Q: What does TPSS give for Si3C4 (C2/m) (remark: doubtful: it includes the strain energy of another functional's geometry)?
A: The enthalpy of formation is 0.1 eV atom⁻¹.

Q: What does DFT (PBEsol) give for In4AlAs5 (Cm, no. 8) (biaxial ε_∥ = -1.5%, (100) plane)?
A: The energy difference ΔE with respect to the unstrained lattice is 4.252 meV/atom and the average of the two in-plane principal stresses (tension taken as positive) is -1.688 GPa.

Q: What does EAM (force field) give for PdNi5 (P-62m, no. 189)?
A: The G_H is 61.42 GPa, the Young's modulus (Voigt–Reuss–Hill average) is 162.7 GPa, the elastic modulus C11 is 264.8 GPa, the elastic modulus C12 is 134.7 GPa, the elastic modulus C13 is 86.04 GPa and the elastic modulus C33 is 252.7 GPa.

Q: What does rev-vdW-DF2 give for WTi2S2Te4 (P3m1)?
A: The enthalpy of formation is -0.6 eV atom⁻¹.

Q: What does rVV10 give for C4H12Cl2CuN20 (P4nc, no. 104)?
A: The enthalpy of formation is 0.0 eV atom⁻¹.

Task: estimate the r2SCAN meta-GGA result for Zn5S2Se2Te (P-1, no. 2) (remark: doubtful: it includes the strain energy of another functional's geometry).
Answer: enthalpy of formation -0.5 eV atom⁻¹

Task: estimate the r2SCAN meta-GGA result for Ir4MgZnTi2 (I4/mmm, no. 139).
Answer: average volume per atom 14 A^3/atom

Q: What does r2SCAN+D3(BJ) give for MgAl2SiO6 (P-3m1, no. 164)?
A: The ρ is 3.383 g/cm³, the mean nearest-neighbour distance is 1.791 Å, the a is 2.886 Å, the lattice constant c is 13.77 Å and the average nearest-neighbor distance at the 6-coordinate Si site is 1.866 Å.

Q: What does DFT (PBEsol) give for MnFe4Ni15 (P4/mmm)?
A: The N(E) within ~0.4 eV of E_F is 0.867 states/eV per atom, the spin polarisation near the Fermi level is -43.46 % and the largest local spin magnetic moment μ_spin is 3.234 μB.

Q: What does SevenNet-l3i5 (machine-learned potential) give for Ru3CoPtNi (P4mm, no. 99)?
A: The G_H is 72.31 GPa, the Young's modulus (Voigt–Reuss–Hill average) is 196.6 GPa, the elastic modulus C11 is 385.6 GPa, the elastic modulus C12 is 190.7 GPa, the elastic modulus C13 is 197.8 GPa and the elastic modulus C33 is 233.5 GPa.

Q: What does HSE06 hybrid DFT give for Zn2SeTe (Pmmn, no. 59)?
A: The calculated band gap is 0.0 eV.
Measurements on ZnSe0.5Te0.5 (alloy, F-43m) find a band gap of 2.3 eV.

Q: What does r2SCAN meta-GGA give for V5Ru2Fe (I4/mmm, no. 139) (uniaxial strain ε = +1% along [001])?
A: The calculated band gap is 0.0 eV.

Task: estimate the HSE06+D3 result for C2HgN2 (I-42d, no. 122) (at 4 GPa).
Answer: electron band mass 1.19 m_0

Q: What does DFT-LDA give for Cs2PF6 (Fm-3m) (remark: doubtful: a missing or small moment may come from starting with too little spin, or none)?
A: The calculated band gap is 0.0 eV.

Q: What does HSE06 hybrid DFT give for RbKNaAs (P6_3mc, no. 186) (fixed RbKNaSb cell)?
A: The calculated band gap is 0.4 eV.

Task: estimate the r2SCAN+D3(BJ) result for S (P3_221, no. 154) (uniaxial strain ε = +1% along [0001]).
Answer: energy difference ΔE with respect to the unstrained lattice 0.977 meV/atom and σ (uniaxial, tension positive) 1.415 GPa

Task: estimate the DFT (PBEsol) result for CsRb3Gd4S8 (R-3m).
Answer: average volume per atom 27 A^3/atom

Task: estimate the DFT (PBEsol) result for CsK2AsO4 (I-42m) (+1% uniaxial strain along [110], other dimensions held) (remark: doubtful).
Answer: direction-averaged hole mass m_h (harmonic mean) 3.462 m_0

Task: estimate the optB86b-vdW result for PtPdHgIn (Pmmm, no. 47) (remark: doubtful: it includes the strain energy of another functional's geometry).
Answer: enthalpy of formation -0.3 eV atom⁻¹

Q: What does HISS give for CuV2O6 (P-1, no. 2) (uniaxial strain ε = -1% along [001])?
A: The magnetic moment per atom is 0.1 μ_B/atom.

Q: What does revTPSS give for α-NbO2 (+1% biaxial strain in (001), no Poisson relaxation)?
A: The calculated lowest direct band-gap energy E_dir is 0.530 eV.

Task: estimate the MACE-MPA-0+D3(BJ) (machine-learned potential) result for C5H5NO3S (P21/c) (at 1.5 GPa).
Answer: average volume per atom 9 A^3/atom
In the lab, C5H5NO3S (P21/c) at ambient pressure shows a volume of 10.26 Å³/atom (298 K, diffraction).

Q: What does HISS give for Fe4PtPd3 (P4/mmm)?
A: The calculated band gap is 0.0 eV.

Task: estimate the r2SCAN meta-GGA result for Ga4TiO8 (C2/m, no. 12) (+4.5% shear deformation between [001] and [010]).
Answer: median energy of optical excitations 8.461 eV, energy difference ΔE with respect to the unstrained lattice 6.004 meV/atom and shear stress component 3.750 GPa

Q: What does mBEEF give for LaLuNi4Ga2 (P-6m2, no. 187)?
A: The enthalpy of formation is -0.6 eV atom⁻¹.

Task: estimate the r2SCAN+D3(BJ) result for C8H7IO2Ru (P-1, no. 2).
Answer: ρ 2.525 g/cm³, mean nearest-neighbour distance 1.241 Å, a 6.880 Å, b-axis length 7.402 Å, lattice constant c 9.949 Å and mean distance between the I site and its first-shell neighbors 2.726 Å
In experiments on C8H7IO2Ru (P-1), a = 6.964, b = 7.474, c = 10.068 Å (single crystal, 150 K, single-crystal X-ray diffraction, on the paper's own axes).

Task: estimate the HSE06+D3 result for CS2 (P4_2/mnm, no. 136) (at 4.5 GPa).
Answer: calculated band gap 2.8 eV

Task: estimate the MS2 result for Cr2TaMoC4 (Pmm2, no. 25) (+1.5% strain along [010], no Poisson relaxation).
Answer: N(E) within ~0.2 eV of E_F 0.485 states/eV per atom

Task: estimate the HSE06 hybrid DFT result for LaLuCu2Ni2 (P-3m1, no. 164) (remark: doubtful: it includes the strain energy of another functional's geometry).
Answer: enthalpy of formation -0.3 eV atom⁻¹

Q: What does GLLB-SC give for SnO (Cmce) (remark: doubtful)?
A: The direction-averaged hole mass m_h (harmonic mean) is 0.829 m_0.

Task: estimate the r2SCAN+D3(BJ) result for Al2TeS4 (C2/m).
Answer: direction-averaged hole mass m_h (harmonic mean) 0.923 m_0, G_H 16.02 GPa, Young's modulus (Voigt–Reuss–Hill average) 38.68 GPa and ν (Hill average) 0.207

Q: What does r2SCAN+SOC give for Cs2Ca2H2Cl3F (C2/m)?
A: The average volume per atom is 26 A^3/atom.